- Sc2CF2 (space group P-3m1): mTASK computed energy band gap 1.87 eV
- AmO2 (space group Fm-3m), +2.25% biaxial strain in the (001) plane: LDA+U mean atomic volume 13.1 Å³ per atom [experiment: unstrained AmO2 (Fm-3m): volume = 12.95 Å³/atom (diffraction)]
- Pt2Pd5 (space group C2/m): GGA-PBEsol mean atomic volume 14.6 Å³ per atom
- CuScSeTe (space group R3m): LDA mean atomic volume 25.5 Å³ per atom
- PdCo6 (space group C2/m): GGA-PBEsol net magnetic moment μ 1.49 μ_B/atom
- Sc2AuAg (space group Pmma): r²SCAN density of states N(E) averaged over approximately EF ± 0.2 eV 1.261 states/eV per atom
- La4Bi3Te (space group P2/c), (100)-plane biaxial strain: +1%, cell clamped out of plane: HISS computed energy band gap 0.00 eV
- CoIr3Ge2 (space group P3m1): PET-OMat-S (machine-learned potential) mean atomic volume 14.5 Å³ per atom
- Ag8Ge (space group I4/mmm): BLYP computed energy band gap 0.00 eV
- Ta2Ru3 (space group C2/m): r²SCAN E_f -0.16 eV atom⁻¹
- TaPtS4 (space group P2/m), at a pressure of 2 GPa: r²SCAN+D3(BJ) mean atomic volume 19.0 Å³ per atom
- ZrO2 (space group Pnma): revTPSS (remark: doubtful) direction-averaged hole mass mh (harmonic mean) 3.526 m_0
- Sr2ZrRuO6 (space group I4/m): r²SCAN E_f -2.82 eV atom⁻¹
- hexagonal Li3Sb (space group P63/mmc), +2.4% biaxial strain in the (0001) plane: optB88-vdW computed minimum direct band gap 1.810 eV [experiment: Li3Sb (Fm-3m): smallest direct gap = 3.1 eV (film, optical)]
- Fe5Pt4Pd (space group Pmmm): GGA-PBEsol net magnetic moment μ 1.60 μ_B/atom
- Rh5Co (space group P-3m1), (0001) in-plane biaxial strain of +1%: r²SCAN (remark: doubtful) mL (most magnetic element) 0.107 μB, strain energy Es 4.630 meV per atom, average in-plane normal stress (+ tensile, − compressive) 5.331 GPa
- Ti2Ni3Si4 (space group P-3m1): RPA@r²SCAN E_f -0.30 eV atom⁻¹
- Zr3MnAl3Si2 (space group P-62m): rMS-RPBEl E_f -0.59 eV atom⁻¹
- MgHfPtZn (space group P42/mmc), (001) in-plane biaxial strain of +3.6%: GGA-PBEsol mean atomic volume 17.1 Å³ per atom
- Rh2MnIn (space group P4/mmm), moments aligned ↑↑↓: HSE computed energy band gap 0.00 eV
- Bi2S3 (space group P-421c): r²SCAN mean atomic volume 30.0 Å³ per atom [experiment: Bi2S3 (Pnma): volume = 25.35 Å³/atom (diffraction)]
- Ti2CoAl5 (space group P4/mmm): LDA density of states N(E) averaged over approximately EF ± 0.2 eV 0.697 states/eV per atom
- VRe8 (space group I4/mmm): mBEEF density of states N(E) averaged over approximately EF ± 0.2 eV 0.925 states/eV per atom
- In3Ga3Al4P6As4 (space group Cm): HSE computed energy band gap 1.79 eV
- NiSi2 (space group Fm-3m), -0.75% biaxial strain in the (001) plane: SevenNet-l3i5 (machine-learned potential) (remark: without LO-TO splitting) highest phonon wavenumber at q = 0 (without LO–TO splitting) 282 cm^-1
- LiH3N3C3Se3Cl (space group R3m): B3LYP computed energy band gap 2.34 eV
- CSe2 (space group Pa-3), at a pressure of 1.5 GPa: HSE electron effective mass m* 1.38 m_0
- ZrIrCuIn (space group F-43m): r²SCAN mean atomic volume 17.0 Å³ per atom
- MgCd2Sn2Se5 (space group R-3m): HSE computed energy band gap 0.35 eV
- MoWPt4Si6 (space group Pm): rSCAN density of states N(E) averaged over approximately EF ± 0.4 eV 0.203 states/eV per atom
- C11b Ti2Pd, +0.5% [001] uniaxial strain: PET-OMat-S (machine-learned potential) strain energy Es 0.107 meV per atom, applied uniaxial stress (σ > 0 for tension) 0.391 GPa
- Hf3TaTi4 (space group P4/mmm): GGA-PBEsol E_f 0.09 eV atom⁻¹